{"formula": "MgO3Zr", "sg": "R-3", "xc": "HSE", "high-frequency relative permittivity": 3.69, "refractive index n": 1.92, "birefringence": 0.140, "reflectivity below the band gap": 0.100, "electronic polarizability [Å³ per formula unit]": 6.55}
{"formula": "BiCu2O2(AsO4)", "sg": "Pnma", "case": "at 300 K", "xc": "r²SCAN", "v_median of heat carriers along the axis of smallest κ [km/s]": 1.6, "median heat-carrier lifetime in the least thermally conductive direction [ps]": 15}
{"formula": "luzonite-type Ga0.75Al0.25As", "xc": "r²SCAN", "second-order elastic constant C11 [GPa]": 117, "second-order elastic constant C12 [GPa]": 51.6, "second-order elastic constant C44 [GPa]": 59.6}
{"formula": "CdMg2Se2Te", "sg": "Cmc2_1", "case": "evaluated at temperature T = 300 K", "xc": "r2SCAN+rVV10", "lattice thermal conductivity along the a axis [W/m-K]": 3.9, "lattice thermal conductivity along [010] [W/m-K]": 4.3, "c-axis phonon thermal conductivity kph [W/m-K]": 5.0}
{"formula": "AuBr6CuRb2", "sg": "I4/mmm", "xc": "r2SCAN+rVV10", "high-frequency edge of the phonon DOS [cm^-1]": 290, "highest long-wavelength LO phonon frequency ωLO [cm^-1]": 290, "arithmetic mean of the phonon frequencies [cm^-1]": 89, "Debye temp. (from avg. phonon frequency) [K]": 170, "maximum phonon gap width Δω_max [cm^-1]": 58, "zero-point vibrational energy (ZPVE) [meV per atom]": 16.5}
{"formula": "Na2CaP2O7", "sg": "P-1", "case": "electrons", "xc": "HSE06 + spin-orbit coupling", "maximum PF/τ at 300 K [×10¹⁰ W/(m K² s)]": 3.0, "maximum PF/τ at 600 K [×10¹⁰ W/(m K² s)]": 8.4, "maximum PF/τ at 900 K [×10¹⁰ W/(m K² s)]": 15}
{"formula": "AgPt2Se3", "sg": "P-3m1", "case": "holes", "xc": "r2SCAN + spin-orbit coupling", "remark": "The undoped crystal's own electrons and holes change the coefficient by 10 μV/K or more up to 10¹⁹ per cm³ at 300 K, up to 10²⁰ at 600 K and up to 10²¹ at 900 K, and the second set's often at heavier doping and lower temperature too. Those values, of which some even have their sign reversed, hang on the gap, and on giving electrons and holes the same relaxation time. r2SCAN usually makes a gap too narrow. HSE06 gives these bands a gap of 0.55 eV", "maximum PF/τ at 300 K [×10¹⁰ W/(m K² s)]": 31, "maximum PF/τ at 600 K [×10¹⁰ W/(m K² s)]": 41, "maximum PF/τ at 900 K [×10¹⁰ W/(m K² s)]": 33}
{"formula": "As2CoO6", "sg": "P-31m", "xc": "r2SCAN+U", "cobalt phonon band centre [cm^-1]": 184, "arsenic phonon band centre [cm^-1]": 323, "oxygen phonon band centre [cm^-1]": 527}
{"formula": "B2LaRh3", "sg": "P6/mmm", "experiment": "Debye temperature 518 K (hexagonal kagome-layered structure, calorimetric, heat capacity)", "xc": "r²SCAN", "high-frequency edge of the phonon DOS [cm^-1]": 614, "arithmetic mean of the phonon frequencies [cm^-1]": 235, "Debye temp. (from avg. phonon frequency) [K]": 451, "maximum phonon gap width Δω_max [cm^-1]": 0, "zero-point vibrational energy (ZPVE) [meV per atom]": 43.7, "constant-volume specific heat capacity at 298 K [kJ/(kg K)]": 0.279}
{"formula": "MgWO4", "sg": "P2/c", "experiment": "highest zone-centre phonon 916.8 cm⁻¹ (wolframite, 298 K, highest Raman-active mode, Ag; infrared modes not listed, Raman spectroscopy)", "xc": "r²SCAN", "remark": "without LO-TO splitting", "top zone-centre optical mode [cm^-1]": 919}
{"formula": "BiRuTe", "sg": "P21/c", "case": "at 600 K", "xc": "r²SCAN", "lattice thermal conductivity along the a axis [W/m-K]": 5.2, "lattice thermal conductivity along [010] [W/m-K]": 5.3, "c-axis phonon thermal conductivity kph [W/m-K]": 5.4}
{"formula": "Hf2N", "sg": "P-3m1", "xc": "PBEsol + spin-orbit coupling", "plasma energy ħω_p [eV]": 4.2, "root mean square electron velocity on the Fermi surface [×10⁶ m/s]": 0.33, "ħω_ln [meV]": 17, "ħω̄_2 [meV]": 28, "λ⟨ω²⟩ [meV²]": 490, "energy below which phonons contribute 50% of the EPC constant λ [meV]": 15}